Task: estimate the HSE06@PBE result for Al2Ga2SiO8 (Cm, No. 8) (+1.5% biaxial strain in the (001) plane).
Answer: calculated energy band gap 5.1 eV

Task: estimate the AM05 result for Ta2SiGe (Immm).
Answer: calculated energy band gap 0.0 eV

Task: estimate the PBEsol result for TiZrBa2O6 (P4/mmm, No. 123) (+1.2% biaxial strain in the (001) plane).
Answer: calculated energy band gap 2.1 eV
When unstrained TiZrBa2O6 (alloy, Pm-3m) is measured, the band gap is 3.3 eV (diffuse reflectance).

Q: What does PBE0@PBE give for willemite-II silicon nitride (at 2 GPa)?
A: The calculated energy band gap is 6.3 eV.
Experimentally, Si3N4 (amorphous) at ambient pressure has a band gap of 5.0 eV (approximate value).

Q: What does PBE give for Zr2CSn MAX phase (P63/mmc) (+1.6% uniaxial strain along [11-20])?
A: The calculated energy band gap is 0.0 eV.

Task: estimate the PBE result for CdZn (P-6m2).
Answer: calculated energy band gap 0.0 eV

Task: estimate the AM05 result for Ba8NBi4F (C2/m, No. 12) (-0.5% uniaxial strain along [001]).
Answer: calculated energy band gap 0.8 eV

Task: estimate the HSE06@PBE result for MoK3Br6 (Fm-3m, No. 225) (on the lattice of K3MoCl6).
Answer: calculated energy band gap 2.8 eV

Q: What does rVV10 give for Sn4SSe3 (Pm, No. 6)?
A: The calculated energy band gap is 0.7 eV.
Experiment gives Sn4SSe3 (alloy, Pnma) a band gap of 0.99 eV (77 K).

Task: estimate the HSE06@PBE result for Al2PAs (R3m) (at 8 GPa).
Answer: calculated energy band gap 1.9 eV

Q: What does HSE03 give for wurtzite SiGe (P63mc) (-2.4% uniaxial strain along [0001])?
A: The calculated energy band gap is 0.6 eV.
Measurements on Si0.5Ge0.5 (alloy, amorphous) find an optical gap of 1.43 eV (film, hydrogenated a-Si,Ge:H, about 50 at.% Ge, magnetron sputtered, Tauc plot).

Task: estimate the PBE result for Pb6SSe4Te (P-6m2).
Answer: calculated energy band gap 0.9 eV

Task: estimate the PBEsol result for AlGaN2 (Ima2, No. 46).
Answer: calculated energy band gap 2.8 eV

Task: estimate the WC result for Ge4SSeTe2 (Pm, No. 6).
Answer: calculated energy band gap 0.3 eV

Q: What does RPBE give for Mg5CdO6 (P2/m) (on the lattice of Mg5ZnO6)?
A: The calculated energy band gap is 3.2 eV.

Task: estimate the optB86b-vdW result for ZrHfSe4 (C2/m, No. 12) (remark: doubtful: the gap is so narrow that the bands may be crossed or inverted).
Answer: calculated energy band gap 0.1 eV

Task: estimate the AM05 result for BO2N (Pmm2, No. 25).
Answer: calculated energy band gap 0.3 eV

Q: What does GFN1-xTB (tight binding) give for CSi9 (I-4) (+3% shear strain between [100] and [001])?
A: The calculated energy band gap is 0.8 eV.

Q: What does PBEsol give for an isolated sheet of molybdenum dioxide?
A: The calculated energy band gap is 1.0 eV.

Q: What does PBEsol give for AgCuAl2 (P4mm) (+1.5% uniaxial strain along [100])?
A: The calculated energy band gap is 0.0 eV.

Q: What does PBE give for 4H-silicon carbide (-0.8% biaxial strain in the (0001) plane)?
A: The calculated energy band gap is 2.2 eV.
Measurements on unstrained SiC (4H, P63mc) find a band gap of 3.3 eV (approximate).

Task: estimate the HSE06 result for AlNbO4 (P-4m2).
Answer: calculated energy band gap 3.6 eV

Task: estimate the WC result for cubic tungsten trioxide.
Answer: calculated energy band gap 0.5 eV
In the lab, WO3 (phase not stated) shows a band gap of 2.7 eV (indirect, approximate).

Q: What does PBEsol give for zinc metagermanate (Cm, No. 8)?
A: The calculated energy band gap is 0.0 eV.